* Au1 Ru1 (P-3m1, no. 164): GGA-PBEsol elastic constant C13 138.6 GPa, elastic constant C33 298.0 GPa, elastic constant C44 32.66 GPa, Drude plasma energy (mean over directions) 6.065 eV, Drude plasma energy (in the basal plane) 6.849 eV, Drude plasma energy (along c) 4.067 eV
* silicon carbide (SiC) (P4₂/mnm, no. 136), -3% [100] uniaxial strain: vdW-DF3-opt1 calculated band gap 2.0 eV; vs experiment: unstrained SiC (α (mainly 6H), P63mc): band gap = 2.86 eV (298 K)
* Ag3 Au2 (C2/m, no. 12): HSE06 lowest optical phonon at the zone centre (negative if imaginary) 74.96 cm⁻¹
* LaCaNiCu (Amm2): SCAN density of states within about 0.2 eV of the Fermi level 0.709 states/eV per atom
* Pd1 Si2 V2 (Immm, no. 71): PET-OMAD-S (machine-learned potential) formation energy -0.5 eV per atom
* Mn1 Ni2 Pd1 (P4/mmm, no. 123): LDA density of states within about 0.2 eV of the Fermi level 1.256 states/eV per atom, mean Fermi velocity 2.295 10⁵ m/s, spin polarisation near the Fermi level 22.05 %, largest spin moment on one atom 3.048 μB
* monoclinic BaCO3 (P21/m), at 12 GPa: LC-ωPBE+SOC calculated band gap 12.4 eV
* Cu1 K1 Na4 O2 Se1 (P4/mmm, no. 123): LDA hole mass (harmonic mean over directions) 1.043 m_e
* Hf2 S2 Se4 Ti1 (P3m1, no. 156): HSE06+D3(BJ) (remark: doubtful: it includes the strain energy of another functional's geometry) formation energy -1.5 eV per atom
* alpha-PbO2-type germania: GW (G0W0 from PBE) calculated band gap 3.6 eV; vs experiment: GeO2 (rutile, P42/mnm): band gap = 4.68 eV
* alpha-tantalum, +2% strain along the [001] axis, no transverse cell relaxation: AM05 density of states within about 0.2 eV of the Fermi level 1.386 states/eV per atom, mean Fermi velocity 5.757 10⁵ m/s, Drude plasma energy (mean over directions) 8.644 eV, Drude plasma energy (in the basal plane) 8.721 eV, Drude plasma energy (along c) 8.487 eV, resistivity times mean free path, ρλ (mean over directions) 4.339 10⁻¹⁶ Ω m²; vs experiment: unstrained Ta (Im-3m): plasma energy = 7.2 eV (295 K, Drude fit)
* Ag1 Ca1 S3 Y1 (C2/m, no. 12): GGA-PBEsol lowest optical phonon at the zone centre (negative if imaginary) 15.63 cm⁻¹
* Zr4CP3 (Pm-3m): PET-OMAD-S (machine-learned potential) shear modulus (Hill average) 73.94 GPa, Young's modulus (Hill average) 189.3 GPa, highest zone-centre vibration of the computed cell 394.7 cm⁻¹, Poisson's ratio (Hill average) 0.280, longitudinal speed of sound in a polycrystal 6.432 km/s, transverse speed of sound in a polycrystal 3.555 km/s
* Hf2 S1 Se5 Ti1 (Cm, no. 8), pressurized to 3 GPa: r2SCAN+D3(BJ) longest distance from Se to its first shell of neighbours 2.651 Å, change in volume -7.052 %
* As6 Mg4 Ta1 V1 (Cm, no. 8): r²SCAN electron effective mass 0.81 electron masses
* Ca1 Co1 H6 Li1 (F-43m, no. 216), ε_biax = -2% in the (110) plane: GGA-PBEsol static dielectric constant 11